Calculated properties

CdBe2HgTe4 [I-4] by SevenNet-l3i5 (machine-learned potential) → volume 29.2 Å³/atom
Ru6Ta3Mo3Ni4 [Fmm2] by GGA-PBEsol → volume 13.8 Å³/atom
LaYGa2O6 [R32] by LDA → volume 11.1 Å³/atom
Ba5Mg4Ga [P4/mmm] by GGA-PBEsol → volume 37.5 Å³/atom
Y2Ti2Ga2B [C2/m] by HSE → volume 20.0 Å³/atom
Ti3Rh4Pd [P4/mmm] by GGA-PBEsol → volume 14.4 Å³/atom
Sr2NiH5 [I4mm] by GGA-PBEsol → volume 12.5 Å³/atom
V3SeS3 [Cm] by MACE-MPA-0 (machine-learned potential) → volume 16.2 Å³/atom
ordered Mg0.25Cd0.75Se [P-43m] by MACE-MPA-0+D3(BJ) (machine-learned potential) → volume 28.2 Å³/atom
InGa3P3As [Pm] by r²SCAN → volume 22.1 Å³/atom
PtCoGa [P-1] by r²SCAN → volume 13.7 Å³/atom
Cs4Se2TeS3 [P1] by GGA-PBEsol → volume 35.6 Å³/atom
WInO4 [P21/c] by r²SCAN → volume 12.2 Å³/atom
NiAl6 [R-3] by GGA-PBEsol → volume 14.8 Å³/atom
Fe2CrMn [Immm] by r²SCAN (remark: doubtful) → volume 12.3 Å³/atom
δ′-NbN by r2SCAN+D3(BJ)+SOC → volume 10.5 Å³/atom; vs measured: volume 10.55 Å³/atom (diffraction)
alpha-HGaO2 [Pnma] by GGA-PBEsol → volume 8.2 Å³/atom; vs measured: volume 8.21 Å³/atom (303 K, diffraction)
YPSe4 [P-1] by rVV10 → volume 27.3 Å³/atom
NaAlSe2 [I4/mcm] by GGA-PBEsol → volume 22.3 Å³/atom; vs measured: NaAlSe2 (C2/c): volume 24.88 Å³/atom (diffraction)
Zn2InMg [P-1] by r²SCAN → volume 18.9 Å³/atom
Co5PdCu2O2 [I4/mmm] by GGA-PBEsol → volume 10.9 Å³/atom
RhPt2CuNi4 [I4/mmm] by GGA-PBEsol → volume 12.1 Å³/atom
Na3LaCl6 [R-3] by r2SCAN+rVV10 → volume 27.6 Å³/atom
Ruddlesden-Popper Ba2SnO4 [I4/mmm] by rigid-ion Morse (force field) → volume 16.4 Å³/atom; vs measured: volume 16.17 Å³/atom (diffraction)